[DFT-PBEsol] InAlPAs [Pmm2, no. 25], +0.75% uniaxial strain along [001]: calculated direct gap Eg,dir = 0.825 eV
[DFT-PBEsol] Ga₃NPAs [P3m1, no. 156]: ΔHf = -0.17 eV per atom
[DFT-PBEsol] magnesia [Pm3̄n, no. 223] (remark: without LO-TO splitting): highest optical phonon frequency at Γ = 686 1/cm [experiment: MgO (rocksalt, Fm-3m): highest zone-centre phonon = 396 cm⁻¹ (single crystal, 300 K, infrared spectroscopic ellipsometry)]
[DFT-PBEsol] InAl6P7 [R3m]: directional harmonic mean hole mass ⟨1/mh*⟩⁻¹ = 0.387 mₑ, arithmetic mean of the Voigt and Reuss shear moduli = 43.18 GPa, polycrystalline Young's modulus (Hill) = 110.5 GPa, elastic stiffness c11 = 149.3 GPa, elastic stiffness c12 = 54.85 GPa
[SCAN] In₂S₂Se [Immm, no. 71] (remark: doubtful: it includes the strain energy of another functional's geometry): ΔHf = -0.60 eV per atom
[DFT (LDA)] MnCo₂Ga₃ [P4/mmm, no. 123], -3.6% biaxial strain in the (110) plane: density of states within about 0.2 eV of the Fermi energy = 0.467 states/eV per atom, spin polarization P close to the Fermi level = -8.40 %, max. atomic spin moment ms = 2.186 μB
[DFT-HSE06] Cs₅AuSOSe [P4mm, no. 99]: conduction-band effective mass = 0.47 mₑ
[DFT-PBEsol] ZrMnCoGe [F-43m], on the lattice of TiMnCoGe (remark: without LO-TO splitting): highest optical phonon frequency at Γ = 301 1/cm
[DFT-PBEsol] BaPtBiO₆ [P312, no. 149] (remark: without LO-TO splitting): highest optical phonon frequency at Γ = 630 1/cm
[PET-OMat-S (machine-learned potential)] Hg2Zn4S5Se [R3m], -1% biaxial strain in the (0001) plane: V/N = 22.6 Å³/atom
[PET-OMat-S (machine-learned potential)] SrSnSSe [P4/mmm, no. 123] (remark: without LO-TO splitting): highest optical phonon frequency at Γ = 199 1/cm
[DFT (LDA)] HfPbGe₂O₈ [Cmmm, no. 65]: ΔHf = -2.18 eV per atom